Calculations on rhombohedral Zn$_5$SSe$_4$ [R3m] with DD-RSH-CAM yield a computed band gap E$_g$ of 3.01 eV. In experiments on ZnS0.2Se0.8 (P63mc), the band gap is 2.84 eV (nanostructure, UV-vis absorption edge).

With GGA-PBEsol, we obtain for tetragonal AgPd$_2$W [P4/mmm] (+1.5% biaxial strain in (001), no Poisson relaxation) a computed band gap E$_g$ of 0.00 eV.

Calculations on BrIOSr₂ [Ima2] ((100) plane strained biaxially by +0.75%) with GGA-PBEsol yield a computed band gap E$_g$ of 3.37 eV.

Calculations on Ca2In3GaTe8 [Pm] with GW (G₀W₀@r2SCAN) yield a computed band gap E$_g$ of 1.59 eV.

Calculations on monoclinic Tl$_3$YAc$_2$Te$_6$ [C2/m] with TM yield a computed band gap E$_g$ of 1.12 eV.

With GW (G₀W₀@HSE06), we obtain for cubic Na$_6$OTe$_2$ [Fm-3m] a computed band gap E$_g$ of 2.03 eV.

With HSE, we obtain for monoclinic SnLi$_2$GeSe$_3$S [Cm] ((100) in-plane biaxial strain of +1.6%) a computed band gap E$_g$ of 2.23 eV.

Calculations on tetragonal InAgTe$_2$ [P-4m2] with ωB97X (remark: doubtful: the run may have ended in a false, metastable or unconverged electronic or spin state) yield a computed band gap E$_g$ of 4.33 eV. In the lab, InAgTe2 (chalcopyrite, I-42d) shows a band gap of 0.95 eV (thermal gap at 0 K).